* ordered Sn0.125Si0.875 (P3m1), on the lattice of GeSi7: PBEsol lowest ω_opt(Γ) (< 0 if imaginary) 47.01 cm-1
* BaSrHfTiO6 (F-43m), -1.6% biaxial strain in the (001) plane: PET-MAD-S 1.6 (machine-learned potential) cell volume per atom 13.0 A^3/atom
* HfZrTiN3 (Imm2), +1.5% uniaxial strain along [100], other dimensions held: PBEsol density of states N(E) averaged over approximately EF ± 0.2 eV 0.380 states/eV per atom, strain-induced change in total energy 3.559 meV per atom, axial stress under uniaxial loading (tensile positive) 6.982 GPa
* TiNbN2 (C2/m), -1.5% uniaxial strain along [010]: PBEsol unit cell dimension a 10.11 Å, b 2.987 Å, unit cell dimension c 5.314 Å, ρ_calc 7.114 g/cc, mean nearest-neighbor separation 2.122 Å, distance from nitrogen to the closest atom in its first coordination shell 2.084 Å
* GaSb (R-3m), at 2 GPa: r2SCAN elastic stiffness coefficient c44 9.41 GPa
* SnMoSe4 (P-6m2): optB88-vdW E_f -0.27 eV atom⁻¹
* SrSc2NbO6 (R32): PBEsol E_f -2.96 eV atom⁻¹
* Mg3Sb2P4 (P-43m), +2.4% biaxial strain in the (001) plane: PBEsol ρ_calc 3.155 g/cc, mean nearest-neighbor separation 2.650 Å, distance from antimony to the closest atom in its first coordination shell 2.641 Å, distance from antimony to the furthest atom in its first coordination sphere 2.682 Å, strain perpendicular to the (001) plane -2.963 %
* Nb2S3Se (P-3m1), P-3m1 order with 20% unlike pairs: PBE+D3(BJ) E_f -1.08 eV atom⁻¹
* Sr2SnS4 (Ama2), +2% uniaxial strain along [100]: PET-OMAD-S (machine-learned potential) strain-induced change in total energy 1.110 meV per atom, axial stress under uniaxial loading (tensile positive) 0.683 GPa
* Mg2SiGeO6 (Cm), +3.38% shear strain between [010] and [100]: PBEsol (remark: doubtful) harmonic average of the effective mass of holes over crystal directions 2.401 m_e
* Zn6S2Se3Te (P3m1): HSE06@PBE computed band gap 1.15 eV
* wurtzite GaP (P63mc): HSE06 computed band gap 2.11 eV [experimental value: GaP (P63mc): band gap = 2.19 eV (nanostructure, film, 10 K, photoluminescence excitation)]
* SrTaNb2O6 (Amm2), +1.6% uniaxial strain along [001], other dimensions held: PBE density of states N(E) averaged over approximately EF ± 0.2 eV 0.291 states/eV per atom
* ZrSi7C8 (Pm): r2SCAN ε(0) 12.4
* Co3Pt3Al2 (Fmmm), spins ferromagnetic: WC density of states N(E) averaged over approximately EF ± 0.4 eV 1.063 states/eV per atom, spin polarisation near the Fermi level -63.98 %, maximum local spin moment 1.546 μB